{"formula": "2H-elemental silicon", "xc": "GFN1-xTB (tight binding)", "calculated band-gap energy [eV]": 0.5, "measured": "band gap = 1.2 eV (4-layer polytype, optical transmission)"}
{"formula": "InGaMgO4", "sg": "R3m", "case": "+0.8% (0001) biaxial strain", "xc": "PBEsol0", "calculated band-gap energy [eV]": 4.3}
{"formula": "In5GaSe8", "sg": "I-4", "xc": "OFR2", "calculated band-gap energy [eV]": 0.0}
{"formula": "LaIrZn", "sg": "P-62m", "xc": "HSE06", "calculated band-gap energy [eV]": 0.0}